| formula | space group | system | theory | remark | calculated band gap [eV] | lab value |
|---|---|---|---|---|---|---|
| chalcopyrite copper gallium disulfide | I-42d | - | an optimally tuned hybrid with spin-orbit coupling | - | 2.33 | band gap = 2.49 eV (chalcopyrite, direct) |
| In15CrSe16S8 | Cm | - | HSE | - | 1.76 | - |
| RuRh | Pmma | - | r²SCAN | - | 0.00 | - |
| AuSi29N40 | P1 | - | HSE | - | 1.27 | - |
| Zr3InN | Cmcm | - | HSE | - | 0.00 | - |
| VSe2I2 | C2/m | - | r²SCAN | - | 1.00 | - |
| 1T-zirconium diselenide | P-3m1 | - | G0W0 with spin-orbit coupling | - | 1.08 | band gap = 1.1 eV (1T) |
| Mg15Zn16SnS32 | I-4m2 | - | DD-r2SCANH with spin-orbit coupling | - | 2.70 | - |
| yttrium fluoroselenide (YSeF) | Cmcm | - | HSE | - | 3.36 | - |
| LaAgSb2 | P4/nmm | - | HSE | - | 0.00 | band gap = 0 eV (a metal, no gap) |
| Cd2GeSiP4 | I-4 | - | G0W0 with spin-orbit coupling | - | 2.15 | - |
| AgCdInS3 | Cm | - | HSE06+D3 | - | 1.32 | - |
| ErBiO3 | Ibca | - | HSE | 4f levels left out | 3.22 | - |
| AgCuCdSiS4 | Pc | - | DD-r2SCANH with spin-orbit coupling | - | 2.49 | - |
| Cs16NaAg7Nd8Br48 | Fm-3m | - | HSEsol | 4f levels left out | 4.48 | - |
| silicon diselenide (SiSe2) | P2_1/c | - | rev-vdW-DF2 | - | 1.93 | SiSe2 (phase not stated): band gap = 2.4 eV |
| CdZn4Se4S | Imm2 | - | G0W0 with spin-orbit coupling | - | 2.53 | - |
| TbPdIn | P-62m | - | r2SCAN+rVV10 | 4f levels left out | 0.00 | - |
| K2HgSnTe4 | I-42m | start: r²SCAN | GW (G₀W₀@r2SCAN) | - | 1.41 | - |
| Li32Ta31SiO64 | Cm | - | HSE | - | 1.02 | - |
| MgTa2N3 | P63/mcm | start: HSE06 | GW (G₀W₀@HSE06) | - | 0.17 | - |
| Nb2SbO6F | Imma | - | HSE | - | 3.06 | - |
| In7Ga24TiN32 | P-43m | - | r2SCANh | - | 0.00 | - |
| chalcopyrite MgSiSb2 | - | - | HSE | - | 1.45 | - |